First-principles data

Compound & Symmetry & Case & Functional & Remark & Result & lab value \\
\hline
MgIn$_2$SnAs$_4$ & I$\bar{4}$2m, tetragonal & at p = 2 GPa & PBE0+SOC & - & computed minimum direct band gap 1.533 eV & - \\
SrY$_2$Te$_4$ & P2/m, monoclinic & - & SevenNet-0 (machine-learned potential) & - & Voigt–Reuss–Hill shear modulus 15.56 GPa; aggregate Young's modulus Y (VRH) 39.37 GPa; Voigt-Reuss-Hill Poisson ratio ν$_{VRH}$ 0.265; polycrystalline longitudinal elastic wave velocity v$_l$ 3.148 km s⁻¹; transverse acoustic velocity v$_T$ in polycrystalline form 1.781 km s⁻¹; θ$_D$ from the mean sound velocity 176.2 K & - \\
AgHg$_2$InSe$_2$S$_2$ & Fmm2, orthorhombic & - & HSE06 & - & enthalpy of formation -0.40 eV atom⁻¹ & - \\
VTaC$_2$ & P4mm, tetragonal & - & PBEsol & - & enthalpy of formation -0.56 eV atom⁻¹ & - \\
V$_2$Pd$_8$NiRu & C2/m, monoclinic & [010] axis strained uniaxially by +1.6% & WC & - & electronic density of states near the Fermi level (within about 0.4 eV) 1.129 states/eV per atom & - \\
LaYSbO$_2$ & I4mm, tetragonal & - & LDA & doubtful: it includes the strain energy of another functional's geometry & enthalpy of formation -2.96 eV atom⁻¹ & - \\
Ge$_6$SiC & R3m, rhombohedral & +1% [0001] uniaxial strain, lateral dimensions fixed & r2SCAN & - & electronic density of states near the Fermi level (within about 0.2 eV) 0.060 states/eV per atom; strain energy per atom 1.197 meV/atom; applied uniaxial stress (σ > 0 for tension) 1.956 GPa & - \\
RbGaBr$_2$Cl & P$\bar{1}$, triclinic & - & PBEsol & - & transverse acoustic velocity v$_T$ in polycrystalline form 0.978 km s⁻¹; θ$_D$ from the mean sound velocity 100.2 K & - \\
LaZnGa$_2$ & R$\bar{3}$m, rhombohedral & - & PBEsol & - & min. optical phonon freq. at Γ (imag. as negative) 78.57 cm^-1 & - \\
Hf$_2$ZrTiS$_4$Se$_4$ & C2/m, monoclinic & - & rVV10 & - & Voigt–Reuss–Hill shear modulus 23.85 GPa; aggregate Young's modulus Y (VRH) 59.09 GPa; max. Γ phonon freq. (computed cell) 303.2 cm^-1; Voigt-Reuss-Hill Poisson ratio ν$_{VRH}$ 0.239 & - \\
Pb3O4 & Pbam & - & r2SCAN & - & mean atomic volume 17.0 Å3/atom & Pb3O4 (P42/mbc): volume = 18.20 Å³/atom (293 K, diffraction) \\
In$_7$N$_3$Sb$_4$ & R3, rhombohedral & at p = 2 GPa & r2SCAN & - & mean atomic volume 24.0 Å3/atom & - \\